DFT results

Task: estimate the r²SCAN+D3(BJ) result for MgSe [P4_2/mnm, tetragonal] ((100) in-plane biaxial strain of +1.6%).
Answer: volume 26.6 Å³ per atom

Task: estimate the CHGNet 0.3.0 (machine-learned potential) result for GaTiSi [Cmcm, orthorhombic] (under uniaxial strain of +0.8% in the [010] direction).
Answer: volume 15.4 Å³ per atom

Task: estimate the PET-OMat-S (machine-learned potential) result for Cu2Si [Fm-3m, cubic].
Answer: volume 14.1 Å³ per atom

Q: What does r2SCAN give for Ga2Mg6Sr [P4/mmm, tetragonal]?
A: The volume is 23.5 Å³ per atom.

Task: estimate the LC-ωPBE result for BaSrSSe [R3m, rhombohedral].
Answer: volume 31.4 Å³ per atom

Q: What does MACE-MPA-0 (machine-learned potential) give for Ba2Y2O5 [C2/m]?
A: The volume is 18.0 Å³ per atom.

Q: What does r²SCAN+D3(BJ) give for SO2 [P4_2/mbc, tetragonal]?
A: The volume is 13.9 Å³ per atom.
When SO2 (Aea2) is measured, the volume is 18.45 Å³/atom (143 K, diffraction).

Task: estimate the HSE06 result for B2NP [R3m, rhombohedral] ((0001) in-plane biaxial strain of +1.5%).
Answer: volume 8.9 Å³ per atom

Q: What does rVV10 give for MoReS3Te [P3m1, trigonal]?
A: The volume is 19.9 Å³ per atom.

Q: What does PBEsol give for AlIn4As5 [Imm2, orthorhombic]?
A: The volume is 27.0 Å³ per atom.

Task: estimate the PET-OMAD-S+D3(BJ) (machine-learned potential) result for InAl3Sb4 [Pmm2].
Answer: volume 29.4 Å³ per atom

Q: What does PBEsol give for BaAu2Ga2 [I4/mmm] (+0.75% uniaxial strain along [001])?
A: The volume is 22.5 Å³ per atom.

Q: What does HSE06 give for AgHf4N2S [P-6m2, hexagonal]?
A: The volume is 15.2 Å³ per atom.

Task: estimate the PBEsol result for AlIn3Ge2S2 [C2].
Answer: volume 25.9 Å³ per atom

Task: estimate the PBEsol result for AlGaInYSb4 [Pm, monoclinic].
Answer: volume 33.1 Å³ per atom

Q: What does PBEsol give for NiAs-type NbS?
A: The volume is 15.1 Å³ per atom.
Experiment gives it a volume of 15.42 Å³/atom (diffraction).

Task: estimate the HSE06 result for RbCsGeCl4 [I4mm, tetragonal] (under uniaxial strain of +1% in the [110] direction).
Answer: volume 33.8 Å³ per atom

Q: What does PBEsol give for IrNd6O12 [R-3, rhombohedral] (remark: doubtful)?
A: The volume is 14.0 Å³ per atom.

Task: estimate the PBEsol result for WMo2Cr [F-43m] (-2.25% biaxial strain in the (001) plane).
Answer: volume 14.0 Å³ per atom

Task: estimate the PBEsol result for CdPd [Pnma, orthorhombic].
Answer: volume 16.6 Å³ per atom
When CdPd (P4/mmm) is measured, the volume is 16.64 Å³/atom (diffraction).

Task: estimate the rVV10 result for Sn2YMg [P4/mmm, tetragonal].
Answer: volume 25.1 Å³ per atom

Q: What does PET-OMat-S (machine-learned potential) give for Nb2Ta2CN [P3m1, trigonal]?
A: The volume is 13.9 Å³ per atom.

Task: estimate the PBEsol result for ZnFe3 [Cmmm, orthorhombic] (remark: doubtful).
Answer: volume 11.0 Å³ per atom

Task: estimate the rVV10 result for Mo2HfO8 [P-3m1, trigonal] (remark: doubtful: it relaxed to a cell whose proportions differ from the given one's by over 8%).
Answer: volume 16.0 Å³ per atom

Task: estimate the MACE-MPA-0 (machine-learned potential) result for CuLaO3 [R-3c, rhombohedral].
Answer: volume 11.8 Å³ per atom
In the lab, it shows a volume of 11.54 Å³/atom (diffraction).

Task: estimate the OFR2 result for In3BP3As [Amm2, orthorhombic].
Answer: volume 22.3 Å³ per atom

Task: estimate the r²SCAN+SOC result for VTiTa3N5 [P3m1, trigonal].
Answer: volume 10.1 Å³ per atom

Task: estimate the r²SCAN+rVV10 result for WMo2Se2Te4 [P-6m2].
Answer: volume 24.7 Å³ per atom

Q: What does PBEsol give for BeCaSnSiP4 [I-4]?
A: The volume is 21.8 Å³ per atom.

Task: estimate the r²SCAN+rVV10 result for Ag2RbKSe2 [P4mm, tetragonal].
Answer: volume 26.5 Å³ per atom

Task: estimate the PBEsol result for MgRuPb2O6 [C2/m].
Answer: volume 12.2 Å³ per atom

Q: What does rMS-RPBEl give for RhCdTlCl6 [P312, trigonal]?
A: The volume is 31.2 Å³ per atom.